DFT results

DFT (LDA) run on trigonal NbWMo2Se8 (niobium tungsten molybdenum selenide) [P3m1, #156], at a pressure of 4 GPa finished: density of states within about 0.4 eV of the Fermi energy = 0.212 states/eV per atom
DFT-r2SCAN run on hexagonal HfSiC2 [P63mc, #186] finished: theoretical smallest valence-to-conduction band gap at the same k-point = 1.376 eV
PBE+D3(BJ) run on Bi2Te3, sheet finished: theoretical smallest valence-to-conduction band gap at the same k-point = 1.376 eV
PBE+U run on monoclinic FeCo3Cr2O8 (iron cobalt chromium oxide) [Cm, #8] finished: ΔHf = -1.58 eV/atom
MACE-MPA-0 (machine-learned potential) run on orthorhombic AgCuNiSn intermetallic [Pmn21, #31] finished: ΔHf = 0.01 eV/atom
DFT-PBEsol run on trigonal Pb3S2Se [P-3m1, #164], -3% (0001) biaxial strain finished: a = 4.092 Å, lattice parameter c = 21.36 Å, theoretical density = 8.200 g cm⁻³, mean nearest-neighbour distance = 2.951 Å, minimum first-shell coordination distance d_min of S = 2.930 Å, maximum first-shell bond length around sulfur = 2.933 Å
DFT (LDA) run on ScYO3 [R-3c], on the lattice of ScLuO3 finished: theoretical bandgap = 3.58 eV [observed: ScYO3 (phase not stated): band gap = 5.8 eV (film, co-sputtered on Ge)]
PBE+D3(BJ) run on rhombohedral Sb2SSeTe [R3m, #160], +1.5% (0001) biaxial strain finished: theoretical smallest valence-to-conduction band gap at the same k-point = 0.493 eV
rVV10 run on CaH4HgO4, sheet finished: theoretical bandgap = 1.73 eV
SevenNet-l3i5 (machine-learned potential) run on PdCo3Ge2Si2 [Pm] (remark: doubtful: it relaxed to a cell whose proportions differ from the given one's by over 8%) finished: VRH shear modulus G = 39.74 GPa, modulus of elasticity (Hill average) = 109.2 GPa
PW91 run on hcp Fe [P63/mmc] (remark: doubtful) finished: density of states within about 0.2 eV of the Fermi energy = 1.288 states/eV per atom, average vF = 3.547 10⁵ m/s
PET-OMAD-S (machine-learned potential) run on Ca2Mg3Si [R-3m] finished: lowest zone-center optical phonon frequency (negative if imaginary) = 101.9 cm^-1
revTPSS run on cubic Rb4SeS4 [P-43m, #215] finished: theoretical smallest valence-to-conduction band gap at the same k-point = 1.484 eV
MACE-MPA-0 (machine-learned potential) run on MnFePdNi5 [Amm2], -2.4% uniaxial strain along [010] finished: cell volume per atom = 11.9 Å^3/atom
DFT-PBEsol run on rhombohedral ordered InSb0.8As0.2 [R3m, #160], uniaxially strained by +1.5% along [0001] finished: a = 4.537 Å, lattice parameter c = 56.57 Å, theoretical density = 5.611 g cm⁻³, mean nearest-neighbour distance = 2.771 Å, minimum first-shell coordination distance d_min of As = 2.659 Å, maximum first-shell bond length around arsenic = 2.733 Å
DFT (LDA) run on trigonal MgSiN2 [P3m1, #156], +1% (0001) biaxial strain finished: theoretical smallest valence-to-conduction band gap at the same k-point = 1.308 eV [observed: MgSiN2 (Pna21): smallest direct gap = 6.35 eV (film, optical transmittance)]